Calculated properties

1. SnSiO₄ (Cmmm, #65), uniaxial strain ∥ [001]: +1%: HSE06@PBE calculated smallest direct gap 3.612 eV
2. epsilon-cobalt monosilicide: GFN1-xTB (tight binding) volume 11.5 Å³/atom
3. IrLi (P6̄m2, #187): rev-vdW-DF2 density of states within about 0.2 eV of the Fermi level 0.651 states/eV per atom
4. Fe3Co (Cmmm), -3% uniaxial strain along [010]: PBE magnetic moment 2.28 μB/atom [experiment: unstrained Fe3Co (phase not stated): saturation moment per atom 2.5 μB (approximate peak value of Fe-Co alloys near this composition)]
5. indium(II) telluride (P6₃/mmc, #194): r2SCAN density of states within about 0.2 eV of the Fermi level 0.326 states/eV per atom
6. t-elemental selenium, ε_biax = +1.6% in the (0001) plane: r2SCAN+D3(BJ) calculated smallest direct gap 1.401 eV [experiment: unstrained Se (P3221): smallest direct gap 1.95 eV (at an unstated temperature)]
7. Al₄Ga₄N₇As (Pm, #6), under uniaxial strain of +1.6% in the [100] direction, other dimensions fixed: PBE mean distance to the nearest neighbour 1.969 Å, shortest distance from N to its first shell of neighbours 1.873 Å, longest distance from N to its first shell of neighbours 2.058 Å
8. NbZn2 (Fd-3m): PET-MAD-S 1.6 (machine-learned potential) formation energy -0.25 eV/atom
9. PbGeSSe (R3m, #160): MACE-MPA-0 (machine-learned potential) bulk modulus 30 GPa
10. NbTaLu₂O₈ (Immm, #71), under uniaxial strain of +2.4% in the [001] direction, other dimensions fixed: SCAN calculated smallest direct gap 2.765 eV
11. TaNbO5 (Pmm2), -0.5% uniaxial strain along [001]: PBE lattice constant a 3.863 Å, lattice constant b 7.476 Å, lattice constant c 6.190 Å, density 6.573 g/cm³, mean distance to the nearest neighbour 1.940 Å, shortest distance from O to its first shell of neighbours 1.906 Å
12. alpha-quartz germanium oxide: PBEsol energy relative to the P3221 structure 0.00 meV/atom
13. Mo6AgPt (Pm-3): PET-OMAD-S (machine-learned potential) volume 15.3 Å³/atom
14. InGa₂N₃ (P3̄m1, #164): AM05 calculated smallest direct gap 1.214 eV
15. AlGa₅N₆ (P3m1, #156): PET-OMAD-S+D3(BJ) (machine-learned potential) formation energy -0.83 eV/atom
16. Zn₂PbSeTe₂ (Imm2, #44): PBEsol volume 31.1 Å³/atom